DFT results

At the Boltzmann equation in r2SCAN+rVV10, with Be's mass set to 24 level, zincblende BePo (F-43m) (temperature: 300, mass of: Be, mass: 24.0) shows an average lattice thermal conductivity at room temperature (BTE, r2SCAN) with the atomic mass of one element changed of 84.19 W/m-K, a largest principal value of the r2SCAN BTE lattice thermal conductivity tensor at room temperature with the mass of one element artificially altered of 84.19 W/m-K, a smallest principal component of the lattice thermal conductivity tensor at room temperature from the Boltzmann transport equation with r²SCAN and a modified mass for one element of 84.19 W/m-K, a lattice thermal conductivity anisotropy κ_max/κ_min at room temperature with one element's mass changed (BTE, r2SCAN) of 1.00, a r2SCAN BTE isotope-pure κph at room temperature, averaged over directions, with one element assigned a different mass of 84.19 W/m-K and a mean relative phonon linewidth at room temperature (BTE, r2SCAN, one element's mass changed) of 0.19 %.

At the r2SCAN level, CuInSnS4 (Imma) shows an atomic volume of 20.8 Å3/atom.

According to MPB, on r2SCAN with the gap of HSE06, Zn3BeS4 (R3m) has a min. pitch of two adjacent waveguides operating at 1550 nm of 1912 nm.

At the r2SCAN+rVV10, from the Fermi surface level, MgB2 (I4_1/amd) shows an average unscreened plasma frequency of 6.91 eV. When MgB2 (P6/mmm) is measured, the plasma energy is 6.3 eV (roughly, along c, from the spectral weight below 1.7 eV, at room temperature, by ellipsometry and reflectivity, on a single crystal).

According to HSEsol, Li2ErCuBr6 (C2) has an atomic volume of 26.1 Å3/atom.

At the r2SCAN level, the (10-12) surface of Ti4AlC3 (P6_3/mmc) shows an electron work function of 3.50 eV.

At the r2SCAN level, Zr2CuAl5 (Pbam) shows a theoretical density of 4.77 g/cm3, a decomposition energy ΔEd (compound minus competing phases) of 1 meV/atom, a cohesive energy of the solid of 4.68 eV atom⁻¹ and a total density of states (TDOS) at EF of 0.26 per eV per atom.

According to r2SCAN+rVV10, Y2ZrO5 (Pnma) has a bulk modulus B of 192 GPa.

According to r2SCAN, InGeTe3 (R-3) has a ΔHf of -0.28 eV atom⁻¹.

According to ensemble Monte Carlo (on r2SCAN's valleys corrected by HSE06), Zn3TeSe2 (Cc) has an electron ⟨v⟩ over the first 50 nm travelled at F = 100 kV/cm of 3.59 10⁷ cm/s and an electron drift velocity at 100 kV/cm of 0.72 10⁷ cm/s.

According to r2SCAN, CIPS (CuInP2S6) has a magnetic moment per atom of 0.00 μ_B/atom.

At the anisotropic Eliashberg theory in r2SCAN level, ScHf5N5 (C2/m) shows an anisotropic Eliashberg Tc (r2SCAN) of 2.3 K.

At the r2SCAN level, MgGe(BO3)2 (R-3) shows a computed bandgap energy of 5.40 eV.

According to r2SCAN, Ba3Pt2O7 (Cc) has a computed bandgap energy of 0.00 eV.

According to r2SCAN, thortveitite (Sc2Si2O7) (C2/m) (temperature: 300) has a c-axis lattice thermal conductivity at room temperature from the Boltzmann transport equation with r2SCAN of 10.42 W/m-K. Measurements on it find a thermal conductivity of 9.3 W/(m K) (polycrystal, 295 K, steady-state thermoreflectance).

According to r2SCAN+U, NiTeO4 (I41md) has a ΔHf of -1.19 eV atom⁻¹.